When BrCa2IO (C2/m) is calculated with DFT-PBEsol (remark: without LO-TO splitting), the top optical phonon is 509 cm-1. When SrZn2GaGe (I4mm) is calculated with HISS (remark: without LO-TO splitting), the top optical phonon is 226 cm-1. When AsF5ORb2 (I4mm) is calculated with DFT-r2SCAN (remark: without LO-TO splitting), the top optical phonon is 874 cm-1. We ran PET-MAD-S 1.6 (machine-learned potential) on HfNbN2 (Pmm2) (remark: without LO-TO splitting) and found that its top optical phonon is 616 cm-1. We ran DFT-PBEsol on CuO (P3m1) (remark: without LO-TO splitting) and found that its top optical phonon is 476 cm-1. In experiments on CuO (monoclinic (tenorite), C2/c), the highest zone-centre phonon is 625 cm⁻¹ (powder, 300 K, Raman spectroscopy). We ran DFT-PBEsol on ZnIn4P4Se (R3m) (remark: without LO-TO splitting) and found that its top optical phonon is 350 cm-1. We ran DFT-HSE06 on the sodium lithium molybdenum fluoride NaLi2MoF6 (R-3) (uniaxially strained by +3% along [0001]) (remark: without LO-TO splitting) and found that its top optical phonon is 528 cm-1. We ran DFT-PBEsol on the hafnium zirconium carbide Hf2Zr2C (P-3m1) (remark: without LO-TO splitting) and found that its top optical phonon is 580 cm-1.